{"compound": "ordered Hf0.5Ti0.5S2", "space_group": "#119", "method": "MACE-MPA-0 (machine-learned potential)", "cell volume per atom [Å3/atom]": 21.9}
{"compound": "MnS", "space_group": "R-3m", "system": "+1.6% uniaxial strain along [0001]", "method": "MACE-MPA-0 (machine-learned potential)", "cell volume per atom [Å3/atom]": 16.9, "measured": "unstrained MnS (F-43m): volume 21.95 Å³/atom (diffraction)"}
{"compound": "ordered Zr0.5Ti0.5S2", "space_group": "#119", "method": "PW91", "cell volume per atom [Å3/atom]": 22.5}
{"compound": "Mg6SeTe5", "space_group": "#164", "method": "DFT-PBE", "cell volume per atom [Å3/atom]": 26.2}